TiRuP (space group No. 157), S-on-P substitution (next to 6 Ru and 3 Ti), 1/9 substitution; r2SCAN meta-GGA; cell parameter a: 6.207 angstrom; cell parameter along the c axis: 3.683 angstrom; ⟨d⟩ from the doped site to its 9 NNs: 2.477 angstrom; volume change per atom: -0.004 %
RbSeS2 (space group P1); GGA-PBEsol; cell parameter a: 6.005 angstrom; b lattice parameter: 6.310 angstrom; cell parameter along the c axis: 6.891 angstrom; density: 3.268 g/cc; mean NN distance: 2.434 angstrom; mean nearest-neighbour (NN) separation for selenium: 2.310 angstrom
Ag2MnSnS4 (space group No. 82), Sb-on-Sn substitution, 1/4 substitution; r2SCAN meta-GGA; cell parameter a: 5.825 angstrom; cell parameter along the c axis: 11.19 angstrom; ⟨d⟩ from the doped site to its 4 NNs: 2.518 angstrom; volume change per atom: 0.570 %
RbHSeO4 (space group P1); HSE06 hybrid DFT; cell parameter a: 4.667 angstrom; b lattice parameter: 7.747 angstrom; cell parameter along the c axis: 10.77 angstrom
Nb3Cr (space group No. 225), Mn-on-Cr substitution, 1/8 substitution; r2SCAN meta-GGA; cell parameter a: 6.388 angstrom; ⟨d⟩ from the doped site to its 8 NNs: 2.750 angstrom; volume change per atom: -0.257 %
VFeIrPt (space group Pmmm), Ru substituting for Fe, 1 in 8; r2SCAN meta-GGA (remark: doubtful); cell parameter a: 3.722 angstrom; b lattice parameter: 3.821 angstrom; cell parameter along the c axis: 3.884 angstrom; ⟨d⟩ from the doped site to its 12 NNs: 2.695 angstrom; volume change per atom: 0.392 %
Y5PtTe4 (space group No. 69), Lu-on-Y substitution (next to 6 Te), 1/15 substitution; r2SCAN meta-GGA; cell parameter a: 6.028 angstrom; b lattice parameter: 6.031 angstrom; cell parameter along the c axis: 31.11 angstrom; volume change per atom: -0.425 %
D024 TiPt3, Cd-on-Pt substitution (site 2 of 2), x_Cd = 8.33%; r2SCAN meta-GGA; cell parameter a: 5.570 angstrom; cell parameter along the c axis: 9.155 angstrom; ⟨d⟩ from the doped site to its 12 NNs: 2.808 angstrom; volume change per atom: 1.634 %
Cs2Mn3Te4 (space group No. 72); r2SCAN meta-GGA (remark: not the ground state); cell parameter a: 6.634 angstrom; b lattice parameter: 13.01 angstrom; cell parameter along the c axis: 15.57 angstrom [experimental value: a = 6.454, b = 12.752, c = 15.387 Å (108 K, diffraction, on the paper's own axes)]
Nb2MoReS8 (space group Imm2); r2SCAN+D3(BJ); cell parameter a: 3.277 angstrom; b lattice parameter: 24.02 angstrom; cell parameter along the c axis: 5.617 angstrom
Mg2RuIn (space group No. 194), Pb-on-In substitution, 1/8 substitution; r2SCAN meta-GGA; cell parameter a: 4.624 angstrom; cell parameter along the c axis: 8.389 angstrom; ⟨d⟩ from the doped site to its 3 NNs: 2.671 angstrom; volume change per atom: 0.591 %
Fe5Si3 (space group No. 193), Pd-on-Fe substitution (15-fold site), 1/20 substitution; r2SCAN meta-GGA; cell parameter a: 6.729 angstrom; cell parameter along the c axis: 4.673 angstrom; ⟨d⟩ from the doped site to its 15 NNs: 2.735 angstrom; volume change per atom: 1.050 %
Ga4AlN2P3 (space group No. 160), Ge-on-Ga substitution (site 3 of 4), 1/12 substitution; r2SCAN meta-GGA; cell parameter a: 3.621 angstrom; cell parameter along the c axis: 44.07 angstrom; ⟨d⟩ from the doped site to its 4 NNs: 2.165 angstrom; volume change per atom: 0.906 %
stannite-type Cu2ZnGeS4; HSE06 hybrid DFT; cell parameter a: 5.309 angstrom; cell parameter along the c axis: 10.73 angstrom [experimental value: a = 5.342 Å (reported as stannite, Cu/Zn disorder likely, X-ray diffraction)]
InGa3PSb3 (space group Amm2), Te substituting for Sb (next to 3 Ga and 1 In), 1 in 12; r2SCAN meta-GGA; cell parameter a: 4.320 angstrom; b lattice parameter: 8.607 angstrom; cell parameter along the c axis: 12.20 angstrom; ⟨d⟩ from the doped site to its 4 NNs: 2.787 angstrom; volume change per atom: 1.330 %
Mg2SiO4 (space group No. 122); HSE06 hybrid DFT; cell parameter a: 6.956 angstrom; cell parameter along the c axis: 6.501 angstrom
MnIr3Al2 (space group P4/mmm), Sn substituting for Al, 1 in 8; GGA-PBEsol; cell parameter a: 2.985 angstrom; cell parameter along the c axis: 9.260 angstrom; ⟨d⟩ from the doped site to its 8 NNs: 2.654 angstrom; volume change per atom: 2.589 %
Sc2Co3Al (space group No. 166), Si-on-Al substitution, 1/4 substitution; r2SCAN meta-GGA; cell parameter a: 5.031 angstrom; cell parameter along the c axis: 11.33 angstrom; ⟨d⟩ from the doped site to its 6 NNs: 2.338 angstrom; volume change per atom: -1.126 %
α-GeTe (space group R3m), Co substituting for Ge, 1 in 16; r2SCAN meta-GGA; cell parameter a: 4.155 angstrom; cell parameter along the c axis: 11.00 angstrom; ⟨d⟩ from the doped site to its 6 NNs: 2.954 angstrom; volume change per atom: -2.399 %
Si5C (space group P-4m2); r2SCAN meta-GGA; cell parameter a: 3.591 angstrom; cell parameter along the c axis: 15.26 angstrom
InGa5P2As4 (space group No. 8); r2SCAN meta-GGA; cell parameter a: 14.89 angstrom; b lattice parameter: 3.991 angstrom; cell parameter along the c axis: 9.561 angstrom
La5AuSn2 (space group No. 55), Sb-on-Sn substitution, x_Sb = 25%; r2SCAN meta-GGA; cell parameter a: 8.411 angstrom; b lattice parameter: 12.96 angstrom; cell parameter along the c axis: 4.858 angstrom; ⟨d⟩ from the doped site to its 9 NNs: 3.456 angstrom; volume change per atom: -0.348 %
ordered Ga0.2Al0.8As0.4Sb0.6 (space group No. 8); r2SCAN meta-GGA; cell parameter a: 7.307 angstrom; b lattice parameter: 4.233 angstrom; cell parameter along the c axis: 17.41 angstrom; density: 4.315 g/cc; mean NN distance: 2.542 angstrom; mean nearest-neighbour (NN) distance of gallium for a coordination number of 4: 2.621 angstrom
Mn2Al5 (space group No. 166), vanadium-on-Mn substitution, 1/8 substitution; GGA-PBEsol; cell parameter a: 4.194 angstrom; cell parameter along the c axis: 18.68 angstrom; ⟨d⟩ from the doped site to its 11 NNs: 2.647 angstrom; volume change per atom: 1.472 %
CrAg3Se4 (space group No. 215); r2SCAN meta-GGA; cell parameter a: 6.208 angstrom
α-PbO2, Ga-on-Pb substitution, 1/8 substitution; r2SCAN meta-GGA; cell parameter a: 4.897 angstrom; b lattice parameter: 5.994 angstrom; cell parameter along the c axis: 5.449 angstrom; ⟨d⟩ from the doped site to its 6 NNs: 2.009 angstrom; volume change per atom: -2.856 %
Rh2Si (space group No. 62); r2SCAN meta-GGA; cell parameter a: 5.472 angstrom; b lattice parameter: 3.920 angstrom; cell parameter along the c axis: 7.351 angstrom [experimental value: a = 5.41, b = 3.93, c = 7.38 Å (X-ray diffraction, on the paper's own axes)]
ScHf2Al9 (space group No. 123), Pb-on-Al substitution (site 4 of 4), 1/36 substitution; r2SCAN meta-GGA; cell parameter a: 4.089 angstrom; cell parameter along the c axis: 12.26 angstrom; ⟨d⟩ from the doped site to its 12 NNs: 2.977 angstrom; volume change per atom: 1.493 %
La4BBrCl4 (space group No. 12); r2SCAN meta-GGA; cell parameter a: 18.29 angstrom; b lattice parameter: 4.155 angstrom; cell parameter along the c axis: 8.571 angstrom; density: 4.214 g/cc; mean NN distance: 2.852 angstrom; β angle of the conventional unit cell: 107.5 °
cubic GaAs, In-on-Ga substitution, 1/27 substitution; r2SCAN meta-GGA; cell parameter a: 5.683 angstrom; ⟨d⟩ from the doped site to its 4 NNs: 2.586 angstrom; volume change per atom: 0.888 %
Hg2ZnTe3 (space group No. 156), Li-on-Hg substitution (site 1 of 2), 1/8 substitution; r2SCAN meta-GGA; cell parameter a: 4.484 angstrom; cell parameter along the c axis: 11.16 angstrom; ⟨d⟩ from the doped site to its 4 NNs: 2.697 angstrom; volume change per atom: -2.190 %
AsNbO4 (space group No. 4), Ge-on-As substitution, 1/4 substitution; HSE06 hybrid DFT; cell parameter a: 5.820 angstrom; b lattice parameter: 5.539 angstrom; cell parameter along the c axis: 7.029 angstrom; ⟨d⟩ from the doped site to its 3 NNs: 1.769 angstrom; volume change per atom: 1.011 %